With DFT (r2SCAN), we obtain for CaYAgZn in F-43m a density of 5.300 g cm⁻³, an average distance from each atom to its closest neighbor of 3.133 Å, a lattice parameter along the a axis of 7.235 Å and a mean distance between the zinc site and the 8 closest atoms of 3.133 Å. With r2SCAN+D3(BJ), we obtain for SnP in R3m a lattice parameter along the a axis of 3.918 Å, a lattice constant c of 23.93 Å, a density of 4.687 g cm⁻³, an average distance from each atom to its closest neighbor of 2.532 Å and a mean Sn–neighbor distance (4 nearest neighbors) of 2.613 Å. Experiment gives SnP (GeP type, tetragonal, I4mm) a density of 5.68 g/cm³ (high-pressure phase quenched to ambient, powder X-ray diffraction). With DFT (r2SCAN), we obtain for Sn2Ge3S2Se3 in R3m (-2.25% uniaxial strain along [0001]) a V/N of 24.2 Å^3/atom. Calculations on Zr2TaNbGe2 in Immm (+1.5% biaxial strain in the (001) plane) with PET-OMat-S (machine-learned potential) yield a V/N of 19.2 Å^3/atom. With DFT (PBEsol), we obtain for NbZr2C in Cmcm (+2% biaxial strain in the (010) plane) a first-shell C bond distance (max.) of 2.645 Å and a lattice strain perpendicular to the (010) planes of -1.440 %. With HSE12s, we obtain for ZrIr2Pd in P4/mmm a lowest zone-center optical phonon frequency (negative if imaginary) of 131.1 cm⁻¹. With HISS, we obtain for ilmenite TiFeO3 in R-3 a maximum local spin moment of 3.601 μ_B. Measurements on TiFeO3 (R-3) find an ordered moment of 4 μB (for Fe, approximate, neutron diffraction). With DFT (PBEsol), we obtain for EuRuIrGe2 in F222 a lattice parameter along the a axis of 5.926 Å, a b-axis lattice constant of 5.925 Å, a lattice constant c of 10.20 Å, a density of 10.95 g cm⁻³, an average distance from each atom to its closest neighbor of 2.595 Å and a mean Eu–neighbor distance (22 nearest neighbors) of 3.485 Å. Calculations on ScIn2N3 in P-3m1 with DFT (PBEsol) (remark: without LO-TO splitting) yield a highest optical phonon frequency at Γ of 586 cm⁻¹. With TM, we obtain for TiCrRu5Ir in Amm2 (at 12 GPa) a density of electronic states g(E) within roughly 0.2 eV on either side of the Fermi level of 0.996 states/eV per atom. With hybrid DFT (HSE06), we obtain for TiRhAu in C2/c (on the lattice of TiRhCu) (remark: without LO-TO splitting) a highest optical phonon frequency at Γ of 304 cm⁻¹. Calculations on Ga3Al2N5 in Imm2 with DFT (PBEsol) yield a formation energy of -0.93 eV atom⁻¹. Calculations on ScBiSe in I4/mmm with PET-OMat-S (machine-learned potential) (remark: without LO-TO splitting) yield a highest optical phonon frequency at Γ of 213 cm⁻¹. Calculations on MoN in P63/mmc with TPSS yield a V/N of 10.1 Å^3/atom. Experiment gives MoN (P63mc) a volume of 10.01 Å³/atom (diffraction). Calculations on Rb2PbCd2Te4 in C2/m with DFT (r2SCAN) yield a formation energy of -0.84 eV atom⁻¹. Calculations on VPdGa2 in P4/mmm (on the lattice of VNiGa2) with hybrid DFT (HSE06) yield a calculated energy gap of 0.00 eV. With hybrid DFT (HSE06), we obtain for SbSO3F in P21/m a calculated energy gap of 4.97 eV. With hybrid DFT (HSE06), we obtain for CdZn5STe5 in Cm a formation energy of -0.63 eV atom⁻¹. With optB88-vdW, we obtain for TiCoGe in P-62m (-2.4% uniaxial strain along [11-20]) a density of electronic states g(E) within roughly 0.2 eV on either side of the Fermi level of 0.838 states/eV per atom, a spin polarisation near the Fermi level of 5.44 % and a maximum local spin moment of 0.118 μ_B. Calculations on V2NP in P63/mmc with hybrid DFT (HSE06) yield a single-crystal elastic constant C33 of 391.0 GPa, a single-crystal elastic constant C44 of 181.7 GPa, a polycrystalline Poisson's ratio ν (Hill average) of 0.313, a polycrystalline longitudinal elastic wave velocity vl of 8.127 km s⁻¹, a transverse wave speed cT in a polycrystalline solid of 4.237 km s⁻¹ and a θD from elastic constants of 640.9 K. With r2SCAN-L, we obtain for Ti6O in P-31m a density of electronic states g(E) within roughly 0.2 eV on either side of the Fermi level of 0.738 states/eV per atom. With HLE16, we obtain for CsK3Ag2As2 in Pm an electron band mass of 0.36 m_e. Calculations on PdNi2Zn3 in P4/mmm with PBEsol+DMFT yield a maximum dynamically screened moment of a d shell in the paramagnetic state of 0.051 μ_B, a maximum instantaneous local moment of a d shell of 0.890 μ_B and a quasiparticle mass renormalization of 1.204. Calculations on ReMoS4 in Amm2 with r2SCAN+D3(BJ) yield a density of electronic states g(E) within roughly 0.2 eV on either side of the Fermi level of 0.505 states/eV per atom. With r2SCAN+D3(BJ), we obtain for 1T-PtS2 in P-3m1 (-1.5% biaxial strain in the (10-10) plane) a lowest zone-center optical phonon frequency (negative if imaginary) of 307.2 cm⁻¹. Calculations on TiCoBi in F-43m with DFT (PBEsol) yield an electron band mass of 2.04 m_e. With DFT (PBEsol), we obtain for AlNbO4 in Pnc2 a K0 of 200 GPa. With r2SCAN+D3(BJ)+SOC, we obtain for La2TiNbGe2 in P-4m2 (+1% biaxial strain in the (001) plane) a density of electronic states g(E) within roughly 0.2 eV on either side of the Fermi level of 0.932 states/eV per atom, an energy relative to the unstrained structure of 2.180 meV atom⁻¹ and a direction-averaged in-plane stress σip (positive for tension) of 1.211 GPa. With LDA+SOC, we obtain for Fr2KYI6 in Fm-3m a lowest zone-center optical phonon frequency (negative if imaginary) of -26.28 cm⁻¹. With PET-MAD-S 1.6 (machine-learned potential), we obtain for TaNb2VN4 in P3m1 an arithmetic mean of the Voigt and Reuss shear moduli of 219.3 GPa, an E_VRH of 522.7 GPa, a single-crystal elastic constant C11 of 546.4 GPa, a single-crystal elastic constant C12 of 144.7 GPa, a single-crystal elastic constant C13 of 112.7 GPa and a single-crystal elastic constant C33 of 723.1 GPa. Calculations on kesterite-type Cu2ZnGeS4 (+2% biaxial strain in the (100) plane) with hybrid DFT (HSE06) yield a lattice constant c of 10.77 Å, a density of 4.244 g cm⁻³, an average distance from each atom to its closest neighbor of 2.286 Å, a shortest bond length from S to its first coordination sphere of 2.249 Å, a first-shell S bond distance (max.) of 2.358 Å and a lattice strain perpendicular to the (100) planes of -2.325 %. In experiments on unstrained Cu2ZnGeS4 (I-4), a = 5.343, c = 10.511 Å (295 K, neutron powder Rietveld refinement). In experiments on unstrained Cu2ZnGeS4 (orthorhombic wurtz-stannite, Pmn21), the density is 4.35 g/cm³ (calculated from X-ray cell). With DFT (PBEsol), we obtain for low quartz (SiO2) (-1% biaxial strain in the (0001) plane) (remark: without LO-TO splitting) a highest optical phonon frequency at Γ of 1132 cm⁻¹. Measurements on unstrained SiO2 (P3221) find a highest zone-centre phonon of 1157 cm⁻¹ (1.5 K, infrared reflectivity fit).